When a neutral Al-on-Y antisite in MgYScAl in F-43m (32-atom cell, from the pure elements) is calculated with r²SCAN-L (remark: doubtful: it includes the strain energy of another functional's geometry), the defect formation enthalpy ΔH$_{f}$ is 1.08 eV.
We ran hybrid DFT (HSE06) on the (101) AgBiOSe surface in P4/nmm (7.3 Å slab) and found that its electron affinity is 4.21 eV.
We ran DFT (r2SCAN) on a (100) film of Mg$_{4}$PdAl (thickness: approx. 10 Å) (remark: doubtful) and found that its density of states N(E) averaged over approximately E$_{F}$ ± 0.2 eV is 0.423 states/eV per atom.
When the (101) LuAg$_{4}$ surface in I4/m (10.5 Å slab) is calculated with DFT (r2SCAN), the surface energy γ is 1.37 J m-2.
We ran hybrid DFT (HSE06) on a neutral Ga-on-Sc antisite defect (GaSc) in ScHfCuGa in F$\bar{4}$3m (32-site supercell, all Δμ = 0 relative to the elemental phases) (remark: doubtful: it includes the strain energy of another functional's geometry) and found that its defect formation enthalpy ΔH$_{f}$ is 0.94 eV.
When neutral interstitial N (N$_{i}$) in Y$_{2}$Sc$_{5}$GaN$_{8}$ in C222 (32-site supercell, all Δμ = 0 relative to the elemental phases) is calculated with WC (remark: doubtful: it includes the strain energy of another functional's geometry), the defect formation enthalpy ΔH$_{f}$ is 1.42 eV.
We ran GAM on Mo$_{6}$CuPt in Pm$\bar{3}$ and found that its V/N is 15.3 Å3/atom.
We ran DFT-PBEsol on Sc3InSi4O14 in R-3m and found that its formation enthalpy is -3.01 eV/atom.
When a neutral H interstitial in Tl2HgSiSe4 in I-42m (32-atom cell, from the pure elements) is calculated with DFT (LDA) (remark: doubtful: it includes the strain energy of another functional's geometry), the defect formation enthalpy ΔH$_{f}$ is 0.68 eV.
When a neutral W-on-Ni antisite defect (WNi) (next to 4 Mo and 8 W) in W$_{3}$Mo$_{3}$Ni$_{2}$ in P4mm (32-site supercell, all Δμ = 0 relative to the elemental phases) is calculated with MACE-MPA-0 (machine-learned potential), the defect formation enthalpy ΔH$_{f}$ is 1.83 eV.
We ran PBEsol+D3(BJ) on the (010) surface of CdGePAs in Cc (4.1 Å film) and found that its ionization potential is 5.43 eV.
We ran HISS on the (110) Y$_{4}$Ag$_{3}$Zn surface in P4/mmm (5.0 Å slab) and found that its calculated VBM–CBM gap is 0.00 eV.
We ran DFT-PBEsol on a neutral Ti-on-Hf antisite in HfTi6Sn4 in R-3m (44-atom cell, from the pure elements) and found that its defect formation enthalpy ΔH$_{f}$ is 0.42 eV.
We ran DFT-PBEsol on the (010) Ti$_{3}$In$_{2}$Se$_{6}$ surface in C2/m (5.3 Å slab) and found that its surface energy γ is 0.69 J m-2.
We ran DFT (r2SCAN) on CsRbAg$_{6}$Te$_{4}$ in C2/m and found that its bulk modulus is 12 GPa.
When CdZn3Te4 in R3m is calculated with HISS, the calculated VBM–CBM gap is 2.14 eV.
We ran DFT-PBEsol on Ag substituting for Bi (6-fold site) in BiNbO4 in P-1 (1 in 4) and found that its substitutional energy is 4.33 eV.
We ran DFT (r2SCAN) on Sb on the Ge site (SbGe) (site 1 of 2) in Al$_{2}$Ge$_{2}$O$_{7}$ in P2$_{1}$/m (substitution level 1/8) and found that its substitutional energy is 2.73 eV.
Experimentally, CrI3 (phase not stated) has an optical gap of 1.3 eV (single crystal, 1.5 K, absorption edge, in saturating magnetic field, optical absorption). When CrI3 in P-31m is calculated with r²SCAN+D3(BJ), the calculated largest E$_{g}$ near the Fermi energy is 1.247 eV and the calculated highest occupied to lowest unoccupied eigenvalue gap is 1.247 eV.
As measured, CaIrO3 (Cmcm) has a volume of 11.34 Å³/atom (298 K, diffraction). When post-perovskite CaIrO$_{3}$ is calculated with DFT (r2SCAN), the V/N is 11.4 Å3/atom.
We ran DFT (r2SCAN) on Re on the Mn site (ReMn) in ScMnGe in P4/nmm (substitution level 1/8) and found that its density of states N(E) averaged over approximately E$_{F}$ ± 0.4 eV is 0.662 states/eV per atom, its degree of spin polarisation around E$_{F}$ is -4.52 %, its net spin magnetisation per cell is 23.49 μ_B and its maximum atom-resolved spin moment is 3.749 μ_B.
When a neutral vacant Ga site (VGa) in Ba$_{3}$Ga$_{2}$Si$_{2}$ in Immm (35-site supercell, all Δμ = 0 relative to the elemental phases) is calculated with PET-OMat-S (machine-learned potential), the defect formation enthalpy ΔH$_{f}$ is 1.48 eV.
We ran RS-DDH on Sb substituting for Cd in Cu2CdSiS2Se2 in C2 (1 in 4) (remark: doubtful: the k-mesh, or the interpolation on it, may be too coarse) and found that its calculated largest E$_{g}$ near the Fermi energy is 0.406 eV, its net spin magnetisation per cell is 0.500 μ_B and its maximum atom-resolved spin moment is 0.151 μ_B.
When a neutral H interstitial defect (H$_{i}$) in Ag$_{4}$CuIn in Cm (36-site supercell, all Δμ = 0 relative to the elemental phases) is calculated with hybrid DFT (HSE06) (remark: doubtful: it includes the strain energy of another functional's geometry), the defect formation enthalpy ΔH$_{f}$ is 0.51 eV.